Computed values

Task: estimate the MACE-MPA-0 (machine-learned potential) result for tetragonal CrN (space group I4/mmm) (under uniaxial strain of -2% in the [100] direction).
Answer: volume 8.6 Å³/atom
Experimentally, unstrained CrN (Fm-3m) has a volume of 8.92 Å³/atom (diffraction).